1. 2H-SiC (P63mc), (10-10) surface, 5.4 Å film, hydrogen-capped: rSCAN (remark: doubtful: it includes the strain energy of another functional's geometry) surface energy referenced to the bulk and molecular H2 -0.043 J/m^2
2. α-quartz GeO2 (0001) (P3_221), d_slab = 7.6 Å: PBE0@PBE ionization potential (IP) 9.98 eV
3. In5GaTe2Se4 (Cm), sheet, 1 layer: PBE+D3(BJ) (remark: doubtful) ionization potential (IP) 5.55 eV
4. RuWO4 (Cmmm), -2% (010) epitaxial strain, {110} in tetragonal indexing: DFT (PBE) unit-cell parameter a 6.681 Å, b lattice parameter 6.964 Å, cell length c 2.774 Å
5. ordered Ga0.5Al0.5As, (11-20)-oriented slab, ~10 Å thick ({110} of the parent cubic lattice), outermost As replaced by Sb: DFT (PBE) average nearest-neighbour interatomic distance 2.492 Å, z_max − z_min of the atomic positions 9.119 Å, substituent–host NN distance in the slab 2.601 Å
6. chalcopyrite-type SnZnSb2 (110), d_slab = 4.4 Å: HSEsol calculated E_g (direct) 1.327 eV; vs measured: bulk SnZnSb2 (chalcopyrite, I-42d): band gap = 0.4 eV
7. ordered Hf0.75Zr0.25O2 (P-4m2), Ta at the Hf position (site 2 of 2), 1 out of 12: DFT (r2SCAN) total spin moment per cell 1 μ_B, largest on-site spin moment 0.376 μ_B
8. TiBaO3 (Amm2): DFT (PBE) atomic volume 13.4 A^3/atom; vs measured: volume = 12.85 Å³/atom (diffraction)
9. theta-TaN (11-20), d_slab = 4.4 Å: r2SCAN+SOC WF 4.27 eV; vs measured: TaN (phase not stated): work function = 4.3 eV (film, approximate, gate metal)
10. B1 ZrN (110), d_slab = 4.9 Å: DFT (PBE) near-Fermi-level density of states (DOS, window half-width ≈ 0.2 eV) 0.627 states/eV per atom
11. Mo2WSi6 (C222): DFT (PBE) atomic volume 13.6 A^3/atom
12. InBiH6 (P4/mmm): DFT (PBEsol) unit-cell parameter a 5.664 Å, cell length c 3.982 Å
13. BN (P-6m2), O at the N position (site 1 of 2), 1 out of 18: rev-vdW-DF2 calculated width of the largest electronic gap close to E_F 3.842 eV, calculated E_LUMO − E_HOMO 0.000 eV; vs measured: undoped BN (P-6m2): optical gap = 6.04 eV (deep-UV cryogenic micro-photoluminescence of the exciton)
14. GaIn3TeSe3 (P3m1): r2SCAN+rVV10 calculated width of the largest electronic gap close to E_F 0.322 eV, calculated E_LUMO − E_HOMO 0.322 eV
15. graphite (C) (P6_3/mmc), neutral H in an interstitial position, cell size N_atoms = 36: DFT (PBE) (remark: doubtful: the moment doesn't fit the electron count, so bands are partly filled on this k-mesh) total spin moment per cell 0.702 μ_B, largest on-site spin moment 0.047 μ_B
16. WNbTe4 (P-6m2): r2SCAN+rVV10 near-Fermi-level density of states (DOS, window half-width ≈ 0.4 eV) 0.440 states/eV per atom